Calculated properties

[r²SCAN] In2GeO [R-3m]: E_form = -0.55 eV per atom
[SG4] ordered CaS₀.₈Se₀.₂ [#139]: hole conductivity effective mass (directional harmonic mean) = 0.455 m0
[r2SCAN+D3(BJ)] Al7P2As3Sb2 [R3m], +1.5% biaxial strain in the (10-10) plane: calculated E_g^dir = 0.803 eV
[HSE12] Pb₃HgSe₂Te₂ [#156] (remark: doubtful): hole conductivity effective mass (directional harmonic mean) = 0.505 m0
[HSE] AuZnIn [F-43m]: bulk modulus B_0 = 79 GPa
[r²SCAN] SrSnSb₂O₈ [#12] (remark: without LO-TO splitting): top zone-centre optical mode = 818 cm-1
[GGA-PBEsol] Sr₂Pd₃O₅ [#65]: DOS within ~0.2 eV of E_F = 0.604 states/eV per atom
[GGA-PBEsol] VCrO₂ [#166] (remark: not the ground state): lowest zone-center optical phonon frequency (negative if imaginary) = 137.3 cm-1
[HSE] ZrLiAg [#129]: DOS within ~0.2 eV of E_F = 0.227 states/eV per atom
[SevenNet-0+D3(BJ) (machine-learned potential)] HfPtS₄ [#164], biaxial ε_∥ = +2%, (0001) plane (remark: without LO-TO splitting): top zone-centre optical mode = 339 cm-1
[HSE] YCuMnGe2 [I-4m2], +0.75% uniaxial strain along [110]: lowest zone-center optical phonon frequency (negative if imaginary) = 88.64 cm-1
[GGA-PBEsol] MnPdNi₁₀ [#12]: calculated VBM–CBM gap = 0.00 eV
[HSE12s] CuScS₂ [#122]: calculated E_g^dir = 2.735 eV; vs experiment: CuScS2 (P3m1): smallest direct gap 2.3 eV (optical absorption)
[HSE] ordered Hf₀.₅Zr₀.₅RuSb [#115], under uniaxial strain of +2.4% in the [110] direction, other dimensions fixed: DOS within ~0.2 eV of E_F = 1.029 states/eV per atom, energy difference ΔE with respect to the unstrained lattice = 8.121 meV per atom, stress along the uniaxial loading direction (positive for tension) = 5.206 GPa
[B3LYP] In3AlPAs3 [Pmm2], at 4 GPa: calculated VBM–CBM gap = 1.35 eV
[r2SCAN+SOC] C15 TaV2 [Fd-3m]: DOS within ~0.2 eV of E_F = 1.333 states/eV per atom
[HSE] AuRh [#187]: cell volume per atom = 16.1 Å³/atom
[GGA-PBEsol] rhombohedral KNbO3 [R3m], +4.5% shear strain between [11-20] and [1-100]: lowest zone-center optical phonon frequency (negative if imaginary) = 99.78 cm-1, average ε_∞ = 5.525, polarization-averaged long-wavelength refractive index = 2.350; vs experiment: unstrained KNbO3 (Amm2): electronic permittivity 4.69, refractive index 2.3
[MACE-MPA-0+D3(BJ) (machine-learned potential)] O1-NiO₂, +4.5% shear deformation between [112̄0] and [0001] (remark: doubtful: it relaxed to a cell whose proportions differ from the given one's by over 8%): energy difference ΔE with respect to the unstrained lattice = 3.206 meV per atom, shear stress component = 1.686 GPa
[GGA-PBEsol] Ga3AlB3N7 [R3m]: hole conductivity effective mass (directional harmonic mean) = 0.656 m0, isotropic shear modulus μ (Hill approximation) = 116.4 GPa, Young's modulus E in the Hill approximation = 300.0 GPa, single-crystal elastic constant C11 = 358.9 GPa, single-crystal elastic constant C12 = 187.5 GPa
[GGA-PBEsol] ordered FrNaTe₀.₇₅Se₀.₂₅ [#107]: E_form = -0.99 eV per atom
[r2SCAN+D3(BJ)-ATM] NaLi₂O₃ [#155]: hole conductivity effective mass (directional harmonic mean) = 2.251 m0, Γ-point frequency of the computational cell's topmost phonon branch = 796.7 cm-1
[M11] ordered Cs₀.₂₅K₀.₇₅Cl [#65], ε_biax = +4.5% in the (010) plane, all other strains zero: calculated VBM–CBM gap = 10.27 eV
[MACE-MPA-0 (machine-learned potential)] V6IrNi [Pm-3]: lowest zone-center optical phonon frequency (negative if imaginary) = 87.95 cm-1